Simulation summary

When orthorhombic Ga$_{3}$PAs$_{2}$ in Imm2, No. 44 is calculated with DFT-PBEsol (remark: doubtful), the low-frequency dielectric constant is 14.7.
We ran DFT-r2SCAN on YSc2Al6 in P6/mmm and found that its ΔH$_{f}$ is -0.51 eV/atom.
As measured, unstrained CaO (Fm-3m) has a volume of 13.92 Å³/atom (298 K, diffraction). When B1 calcium oxide (under uniaxial strain of +1.6% in the [110] direction) is calculated with DFT (LDA), the mean atomic volume is 13.2 Å3/atom.
We ran DFT-HSE06 on trigonal MoHfS$_{2}$Te$_{2}$ in P3m1, No. 156 and found that its computed band-gap energy is 0.00 eV.
We ran BEEF-vdW on orthorhombic Rh$_{3}$AsP in I2$_{1}$2$_{1}$2$_{1}$, No. 24 and found that its density of states within about 0.2 eV of the Fermi energy is 0.530 states/eV per atom.
We ran DFT-r2SCAN on NiAs-type niobium monosulfide and found that its density of states within about 0.4 eV of the Fermi energy is 0.603 states/eV per atom.
When tetragonal SnAl$_{2}$Se in I$\bar{4}$2d, No. 122 (under biaxial strain of +1% in the (110) plane) is calculated with DFT-r2SCAN, the strain energy is 1.845 meV/atom and the ⟨σ$_{∥}$⟩ (tension positive) is 1.085 GPa.
We ran DFT (LDA) on tetragonal ordered In$_{0.25}$Al$_{0.75}$As in I$\bar{4}$2m, No. 121 and found that its computed lowest direct bandgap is 1.163 eV.
We ran r2SCAN+SOC on GaGe2Bi in I-42d and found that its computed band-gap energy is 0.00 eV.
We ran DFT-PBEsol on Cd2GeS4 in I-4 and found that its ΔH$_{f}$ is -0.52 eV/atom.
We ran DFT-HSE06 on tetragonal LaTeBr in P4/nmm, No. 129 and found that its mean atomic volume is 30.6 Å3/atom.
We ran DFT (LDA) on hexagonal AlZnTi in P$\bar{6}$m2, No. 187 and found that its ΔH$_{f}$ is -0.35 eV/atom.
We ran DFT-PBEsol on rhombohedral MnTlF$_{6}$ in R$\bar{3}$, No. 148 and found that its Debye temperature Θ$_{D}$ from the average sound velocity is 189.0 K.
When Ni2In in Fd-3m is calculated with MACE-MPA-0 (machine-learned potential), the B$_{0}$ is 119 GPa.
We ran DFT-r2SCAN on Rb2InScS4 in P2/m (on the lattice of Rb2YScS4) (remark: without LO-TO splitting) and found that its highest phonon wavenumber at q = 0 (without LO–TO splitting) is 289 1/cm.
We ran DFT-PBEsol on tetragonal AgPd$_{5}$Se in P4/mmm, No. 123 and found that its lowest zone-center optical phonon frequency (negative if imaginary) is 90.69 1/cm, its basal-plane ρ$_{e}$-ph at 300 K is 11.99 micro-ohm cm, its e-ph resistivity at 300 K (I ∥ c) is 8.982 micro-ohm cm, its electron-phonon mass enhancement parameter λ is 0.191 and its average distance an electron travels between collisions at 300 K is 13.89 nm.
When tetragonal SnBaLiNaO$_{4}$ in I$\bar{4}$, No. 82 is calculated with SCAN+rVV10, the ΔH$_{f}$ is -2.24 eV/atom.
When monoclinic PbGe$_{3}$Se$_{2}$Te$_{2}$ in Cm, No. 8 is calculated with DFT-PBEsol (remark: without LO-TO splitting), the highest phonon wavenumber at q = 0 (without LO–TO splitting) is 173 1/cm.
Experiment gives In2Co (CuMg2 type, Fddd) a density of 8.68 g/cm³. When tetragonal In$_{2}$Co in I4/mcm, No. 140 is calculated with DFT-PBEsol, the density ρ is 8.752 g cm⁻³, the mean nearest-neighbour distance is 2.650 angstrom, the unit-cell edge length a is 6.233 angstrom, the lattice parameter c is 5.637 angstrom and the mean bond length between the In site and its 15 nearest neighbours is 3.190 angstrom.
When trigonal Al$_{2}$Cd$_{2}$S$_{2}$Se$_{3}$ in P$\bar{3}$m1, No. 164 is calculated with PBEsol+D3(BJ), the hole eff. mass (directional harmonic avg.) is 0.425 m0, the G$_{H}$ is 22.34 GPa, the E$_{Hill}$ is 58.46 GPa, the elastic stiffness coefficient c$_{11}$ is 96.21 GPa and the elastic stiffness coefficient c$_{12}$ is 43.70 GPa.
Experiment gives LiInSe2 (Pna21) a band gap of 2.83 eV (300 K, UV-vis-NIR transmission). When LiInSe2 in R-3m is calculated with CAM-B3LYP, the computed band-gap energy is 4.31 eV.
In experiments on unstrained Cu (Fm-3m), the volume is 11.60 Å³/atom (diffraction). When Cu in Fm-3m (+2% uniaxial strain along [001]) is calculated with GFN1-xTB (tight binding), the mean atomic volume is 14.0 Å3/atom.
When Ag3Al in Cmmm (on the lattice of Zn3Al) is calculated with PET-MAD-S 1.6 (machine-learned potential) (remark: without LO-TO splitting), the highest phonon wavenumber at q = 0 (without LO–TO splitting) is 279 1/cm.
We ran MS-B86bl on trigonal NbSSe in P3m1, No. 156 and found that its density of states within about 0.4 eV of the Fermi energy is 0.698 states/eV per atom.